Computed values

NbOF₂ (space group P4/mmm) by MACE-MPA-0 (machine-learned potential) -> Hill-averaged shear modulus GH 50.29 GPa, aggregate Young's modulus Y (VRH) 131.5 GPa, elastic constant C11 228.3 GPa, elastic constant C12 19.02 GPa, elastic constant C13 23.92 GPa, elastic constant C33 498.5 GPa
LaGaSe₂ (space group Cm) by PET-OMat-S (machine-learned potential) -> Hill-averaged shear modulus GH 32.38 GPa, aggregate Young's modulus Y (VRH) 80.91 GPa, Poisson's ratio (Voigt–Reuss–Hill average) 0.249, speed of sound (longitudinal, polycrystalline) 4.013 km/s, isotropic aggregate VS 2.319 km/s, elastic Debye temperature θD 261.2 K
scheelite-type barium tungsten oxide (space group I4₁/a), initial structure: C2/c by DFT (PBEsol) (remark: doubtful: a label or description may not fit the structure that was computed) -> Hill-averaged shear modulus GH 25.18 GPa, aggregate Young's modulus Y (VRH) 66.65 GPa, elastic constant C11 97.95 GPa, elastic constant C12 59.33 GPa, elastic constant C13 43.79 GPa
CoNi₂Ge₄ (space group C2/m) by MACE-MPA-0 (machine-learned potential) -> Hill-averaged shear modulus GH 48.97 GPa, aggregate Young's modulus Y (VRH) 128.1 GPa, Poisson's ratio (Voigt–Reuss–Hill average) 0.308, speed of sound (longitudinal, polycrystalline) 4.801 km/s, isotropic aggregate VS 2.531 km/s, elastic Debye temperature θD 345.6 K
ordered Ba₀.₅Ca₀.₅AgAs (space group P-3m1) by DFT (PBEsol) -> Hill-averaged shear modulus GH 33.25 GPa, aggregate Young's modulus Y (VRH) 83.46 GPa, elastic constant C11 130.8 GPa, elastic constant C12 47.65 GPa, elastic constant C13 31.86 GPa, elastic constant C33 64.23 GPa
Pt5Ni4 (space group C2/m) by PET-OMat-S (machine-learned potential) -> Hill-averaged shear modulus GH 75.37 GPa, aggregate Young's modulus Y (VRH) 202.5 GPa, Poisson's ratio (Voigt–Reuss–Hill average) 0.343, speed of sound (longitudinal, polycrystalline) 4.393 km/s, isotropic aggregate VS 2.146 km/s, elastic Debye temperature θD 300.4 K
ScGaBr₆ (space group Fm-3m) by DFT (PBEsol) -> Hill-averaged shear modulus GH 20.45 GPa, aggregate Young's modulus Y (VRH) 51.75 GPa, elastic constant C11 82.57 GPa, elastic constant C12 13.80 GPa, elastic constant C44 14.24 GPa
SnPtS₄ (space group P2/c) by PET-OMat-S (machine-learned potential) -> Hill-averaged shear modulus GH 27.23 GPa, aggregate Young's modulus Y (VRH) 67.37 GPa, Γ-point frequency of the computational cell's topmost phonon branch 335.3 1/cm, ΔE vs. Imma order -5.864 meV atom⁻¹, Poisson's ratio (Voigt–Reuss–Hill average) 0.237, speed of sound (longitudinal, polycrystalline) 3.844 km/s
HfFeIr₂ (space group P4/mmm) by MACE-MPA-0 (machine-learned potential) -> Hill-averaged shear modulus GH 95.76 GPa, aggregate Young's modulus Y (VRH) 249.6 GPa, elastic constant C11 299.3 GPa, elastic constant C12 147.6 GPa, elastic constant C13 182.3 GPa, elastic constant C33 282.2 GPa
HfTa3C4 (space group C2/m) by MACE-MPA-0 (machine-learned potential) -> Hill-averaged shear modulus GH 227.8 GPa, aggregate Young's modulus Y (VRH) 563.8 GPa, Poisson's ratio (Voigt–Reuss–Hill average) 0.237, speed of sound (longitudinal, polycrystalline) 6.882 km/s, isotropic aggregate VS 4.039 km/s, elastic Debye temperature θD 591.7 K
LaFeIrSi2 (space group C2) by PET-OMat-S (machine-learned potential) -> Hill-averaged shear modulus GH 85.29 GPa, aggregate Young's modulus Y (VRH) 208.7 GPa, Γ-point frequency of the computational cell's topmost phonon branch 400.6 1/cm, ΔE vs. I-4m2 order -2.280 meV atom⁻¹, Poisson's ratio (Voigt–Reuss–Hill average) 0.224, speed of sound (longitudinal, polycrystalline) 5.274 km/s
LaAgF₄ (space group P4/mmm) by PET-MAD-S 1.6 (machine-learned potential) -> Hill-averaged shear modulus GH 24.15 GPa, aggregate Young's modulus Y (VRH) 65.14 GPa, elastic constant C11 137.3 GPa, elastic constant C12 57.39 GPa, elastic constant C13 45.72 GPa, elastic constant C33 90.93 GPa
β-gallium mononitride by vdW-DF3-opt2 -> Hill-averaged shear modulus GH 103.2 GPa, aggregate Young's modulus Y (VRH) 259.8 GPa, elastic constant C11 260.3 GPa, elastic constant C12 139.2 GPa, elastic constant C44 147.4 GPa; vs measured: C11 = 285 GPa (4.7 K, picosecond acoustics); GaN (F-43m): Young's modulus = 293 GPa (film, Berkovich nanoindentation), C12 = 149 GPa (film, 515 nm, 295 K, surface Brillouin scattering), C44 = 157.7 GPa (film, 515 nm, 295 K, surface Brillouin scattering); GaN (P63mc): shear modulus = 120 GPa (isotropic average)
U₂Rh₂Ga (space group P4/mbm) by PET-OMat-S (machine-learned potential) -> Hill-averaged shear modulus GH 27.89 GPa, aggregate Young's modulus Y (VRH) 77.99 GPa, elastic constant C11 156.4 GPa, elastic constant C12 95.53 GPa, elastic constant C13 125.3 GPa, elastic constant C33 158.0 GPa
double perovskite Ba₂ZnMoO₆ by MACE-MPA-0 (machine-learned potential) -> Hill-averaged shear modulus GH 45.22 GPa, aggregate Young's modulus Y (VRH) 119.4 GPa, elastic constant C11 142.6 GPa, elastic constant C12 94.60 GPa, elastic constant C44 69.03 GPa, Poisson's ratio (Voigt–Reuss–Hill average) 0.320
Ta₂W₂Ru (space group I4/mmm) by PET-OMat-S (machine-learned potential) -> Hill-averaged shear modulus GH 103.1 GPa, aggregate Young's modulus Y (VRH) 272.6 GPa, elastic constant C11 395.9 GPa, elastic constant C12 195.2 GPa, elastic constant C13 175.3 GPa, elastic constant C33 407.5 GPa
Co3In2B2 (space group Cmmm) by MACE-MPA-0 (machine-learned potential) -> Hill-averaged shear modulus GH 60.36 GPa, aggregate Young's modulus Y (VRH) 159.5 GPa, Poisson's ratio (Voigt–Reuss–Hill average) 0.321, speed of sound (longitudinal, polycrystalline) 5.161 km/s, isotropic aggregate VS 2.650 km/s, elastic Debye temperature θD 388.0 K
PtAg₆ (space group I4/mmm) by EAM (force field) -> Hill-averaged shear modulus GH 35.76 GPa, aggregate Young's modulus Y (VRH) 97.13 GPa, elastic constant C11 196.9 GPa, elastic constant C12 70.54 GPa, elastic constant C13 96.28 GPa, elastic constant C33 123.7 GPa
PbMgSSe (space group P2/m) by PET-OMAD-S (machine-learned potential) -> Hill-averaged shear modulus GH 32.51 GPa, aggregate Young's modulus Y (VRH) 82.72 GPa, Poisson's ratio (Voigt–Reuss–Hill average) 0.272, speed of sound (longitudinal, polycrystalline) 4.153 km/s, isotropic aggregate VS 2.323 km/s, elastic Debye temperature θD 268.4 K
La₂TaN₃O (space group Immm) by MACE-MPA-0 (machine-learned potential) -> Hill-averaged shear modulus GH 83.49 GPa, aggregate Young's modulus Y (VRH) 216.3 GPa, Poisson's ratio (Voigt–Reuss–Hill average) 0.295, speed of sound (longitudinal, polycrystalline) 5.921 km/s, isotropic aggregate VS 3.191 km/s, elastic Debye temperature θD 430.5 K
NiAs-type magnesium selenide (space group P6₃/mmc) by PET-OMat-S (machine-learned potential) -> Hill-averaged shear modulus GH 31.03 GPa, aggregate Young's modulus Y (VRH) 79.50 GPa, elastic constant C11 105.7 GPa, elastic constant C12 43.36 GPa, elastic constant C13 29.42 GPa, elastic constant C33 129.0 GPa
V₃NbHf₂N₆ (space group P3m1) by MACE-MPA-0 (machine-learned potential) -> Hill-averaged shear modulus GH 106.2 GPa, aggregate Young's modulus Y (VRH) 276.9 GPa, elastic constant C11 375.7 GPa, elastic constant C12 168.7 GPa, elastic constant C13 174.5 GPa, elastic constant C33 336.2 GPa
platinum monosilicide (space group P6₃/mmc), lattice fixed to that of PtGe by PET-OMat-S (machine-learned potential) -> Hill-averaged shear modulus GH 42.15 GPa, aggregate Young's modulus Y (VRH) 111.4 GPa, elastic constant C11 155.1 GPa, elastic constant C12 83.74 GPa, elastic constant C13 41.29 GPa, elastic constant C33 315.9 GPa
CaSiSeO₆ (space group P312) by DFT (PBEsol) -> Hill-averaged shear modulus GH 74.56 GPa, aggregate Young's modulus Y (VRH) 188.6 GPa, elastic constant C11 329.5 GPa, elastic constant C12 118.4 GPa, elastic constant C13 58.97 GPa
Mo₂Ru₃IrCo₂ (space group Pmm2) by SevenNet-0 (machine-learned potential) -> Hill-averaged shear modulus GH 41.83 GPa, aggregate Young's modulus Y (VRH) 118.7 GPa, Poisson's ratio (Voigt–Reuss–Hill average) 0.419, speed of sound (longitudinal, polycrystalline) 4.954 km/s, isotropic aggregate VS 1.850 km/s, elastic Debye temperature θD 261.4 K
SrCuAs (space group P4/nmm) by DFT (PBEsol) -> Hill-averaged shear modulus GH 34.36 GPa, aggregate Young's modulus Y (VRH) 85.81 GPa, elastic constant C11 108.9 GPa, elastic constant C12 28.51 GPa, elastic constant C13 39.15 GPa, elastic constant C33 82.49 GPa
CaSnCl₆ (space group P312) by MACE-MPA-0 (machine-learned potential) -> Hill-averaged shear modulus GH 9.61 GPa, aggregate Young's modulus Y (VRH) 24.44 GPa, elastic constant C11 28.12 GPa, elastic constant C12 9.67 GPa, elastic constant C13 12.47 GPa, elastic constant C33 37.56 GPa
CdSbSe2Cl (space group C2/m) by DFT (PBEsol) -> Hill-averaged shear modulus GH 16.63 GPa, aggregate Young's modulus Y (VRH) 42.54 GPa, Poisson's ratio (Voigt–Reuss–Hill average) 0.279, speed of sound (longitudinal, polycrystalline) 3.135 km/s, isotropic aggregate VS 1.736 km/s
BaScSiF (space group P4/nmm) by r2SCAN meta-GGA -> Hill-averaged shear modulus GH 23.72 GPa, aggregate Young's modulus Y (VRH) 60.29 GPa, elastic constant C11 93.23 GPa, elastic constant C12 22.44 GPa, elastic constant C13 32.14 GPa
Ga₂Al₂BP₅ (space group R3m) by PET-OMAD-S (machine-learned potential) -> Hill-averaged shear modulus GH 48.21 GPa, aggregate Young's modulus Y (VRH) 122.6 GPa, elastic constant C11 153.8 GPa, elastic constant C12 57.32 GPa, elastic constant C13 47.68 GPa, elastic constant C33 191.9 GPa
CrNiPd₆ (space group P4/mmm) by MACE-MPA-0 (machine-learned potential) (remark: not the ground state) -> Hill-averaged shear modulus GH 64.74 GPa, aggregate Young's modulus Y (VRH) 170.5 GPa, elastic constant C11 261.5 GPa, elastic constant C12 75.99 GPa, elastic constant C13 129.8 GPa, elastic constant C33 203.3 GPa
Ba₂ZnSeO₆ (space group Fm-3m) by DFT (PBEsol) (remark: doubtful) -> Hill-averaged shear modulus GH 60.36 GPa, aggregate Young's modulus Y (VRH) 157.2 GPa, Poisson's ratio (Voigt–Reuss–Hill average) 0.302, speed of sound (longitudinal, polycrystalline) 5.582 km/s, isotropic aggregate VS 2.974 km/s, elastic Debye temperature θD 425.9 K